| Compound | Symmetry | observed | Functional | Remark | Maximum zone-center phonon frequency (no LO-TO splitting) [cm-1] |
|---|---|---|---|---|---|
| CaPbZn2O2S2 | P3m1, no. 156 | - | rev-vdW-DF2 | without LO-TO splitting | 565 |
| VMnPd6 | P4/mmm, no. 123 | - | DFT (PBEsol) | without LO-TO splitting | 233 |
| Ge2Se5 | C2/m, no. 12 | - | PET-OMat-S (machine-learned potential) | without LO-TO splitting | 253 |
| Ti6CoCu | I4/mmm | - | EAM (force field) | without LO-TO splitting | 280 |
| Sc6C2N | C2/m, no. 12 | - | PET-OMat-S (machine-learned potential) | without LO-TO splitting | 540 |
| HgPbSe | P4/nmm, no. 129 | - | PET-OMat-S (machine-learned potential) | without LO-TO splitting | 111 |
| LaSeH | P-6m2, no. 187 | - | MACE-MPA-0+D3(BJ) (machine-learned potential) | without LO-TO splitting | 983 |
| Nb6WPd | I4/mmm, no. 139 | - | hybrid DFT (HSE06) | without LO-TO splitting | 248 |
| willemite-type Zn2GeO4 | - | highest zone-centre phonon = 802 cm⁻¹ (micro-Raman) | DFT (PBEsol) | without LO-TO splitting | 770 |
| V4GaSi | P4/mmm, no. 123 | - | PET-MAD-S 1.6 (machine-learned potential) | without LO-TO splitting | 377 |
| InPbBi | Cm, no. 8 | - | DFT (r2SCAN) | without LO-TO splitting | 103 |
| HfTiS3Se | Cm, no. 8 | - | PET-MAD-S 1.6+D3(BJ) (machine-learned potential) | without LO-TO splitting | 341 |